Formula; Space group; Case; Functional; Volume [Å³/atom]; observed
RbLuSn2O6; Amm2, orthorhombic; at 1.5 GPa; GGA-PBEsol; 13.2; -
PtCuAlAs; Pmn2_1, orthorhombic; -; GGA-PBE; 15.9; -
In4S5Se; C2, monoclinic; -; PET-OMAD-S (machine-learned potential); 22.5; -
wurtzite InSb; P63mc; -; LDA; 33.4; InSb (F-43m): volume 33.98 Å³/atom (diffraction)